Crystal; Space group; System; Method; Remark; Average volume per atom [A^3/atom]; experimental value
Nb (columbium); -; -; MEAM (force field); -; 18.0; volume 18.56 Å³/atom (diffraction)
alpha-gallium sesquioxide; R-3c; -1% [0001] uniaxial strain; PET-OMAD-S (machine-learned potential); -; 9.7; unstrained Ga2O3 (C2/m): volume 10.44 Å³/atom (273 K, diffraction)
ZrSi2 (zirconium disilicide); Cmcm; +0.5% biaxial strain parallel to (001); DFT-PBEsol; -; 16.4; unstrained ZrSi2 (Cmcm): volume 16.79 Å³/atom (diffraction)
CaCH2O3Cl; C2/m; -; PET-OMat-S+D3(BJ) (machine-learned potential); -; 11.8; volume 11.88 Å³/atom (diffraction)
Fe2IrNi; P2/m; -; DFT (LDA); not the ground state; 11.3; -
ordered Cd0.5Zn0.5S; P3m1; P3m1 site ordering, fraction of unlike pairs = 25%; SevenNet-0 (machine-learned potential); -; 23.2; -
rutile HfO2; P42/mnm; -; r2SCAN+D3(BJ)-ATM; -; 12.5; HfO2 (P21/c): volume 11.53 Å³/atom (diffraction)
HfSe2Te2W; P-6m2; +1% [11-20] uniaxial strain; r2SCAN+D3(BJ); -; 24.9; -
Si (elemental silicon); -; -; PET-OMat-S (machine-learned potential); -; 20.4; volume 20.02 Å³/atom (298 K, diffraction)
calcite-type FeBO3; R-3c; -; DFT-PBEsol; -; 8.8; volume 8.95 Å³/atom (diffraction)
Cd4Te3Se; P-43m; -1.5% biaxial strain in the (111) plane; PET-OMAD-S (machine-learned potential); -; 32.1; -
BeHg2Mg2Te5; R3m; -; PET-OMAD-S (machine-learned potential); -; 31.6; -
rodolicoite (ferric orthophosphate); -; -1.5% biaxial strain parallel to (11-20); PET-OMat-S (machine-learned potential); not the ground state; 14.7; unstrained FePO4 (P3121): volume 13.73 Å³/atom (diffraction)
WMoSe2Te2; P3m1; at 1 GPa; MACE-MPA-0+D3(BJ) (machine-learned potential); -; 21.9; -
stishovite (silicon(IV) oxide); -; at p = 4 GPa; SevenNet-0 (machine-learned potential); -; 7.9; SiO2 (P42/mnm) at ambient pressure: volume 7.79 Å³/atom (diffraction)
ordered Pd2Ge0.5Si0.5; C2/m; -; PET-OMat-S (machine-learned potential); doubtful; 16.3; -
B5GaN3Sb3; P-6m2; -; rev-vdW-DF2; -; 15.5; -
NbO2; Fm-3m; at 6 GPa; LAK; -; 10.4; NbO2 (I41/a) at ambient pressure: volume 11.59 Å³/atom (diffraction)
LiMn3NaO6; C2; +2% [100] uniaxial strain; DFT-PBEsol; -; 10.6; -
TaZr; Cmmm; -; DFT (r2SCAN); -; 20.1; -
ordered HfGa0.5Al0.5; Cmmm; +1% biaxial strain parallel to (010); DFT (LDA); -; 17.7; -
ordered Cd0.5Zn0.5O; R-3m; at p = 12 GPa; DFT (LDA); -; 10.4; -
Cd3Cu2MgO6; P3m1; +1.6% biaxial strain parallel to (0001); DFT (r2SCAN); -; 13.8; -
As4CZr4; I4/mmm; -2.4% biaxial strain parallel to (001); DFT-PBEsol; -; 25.4; -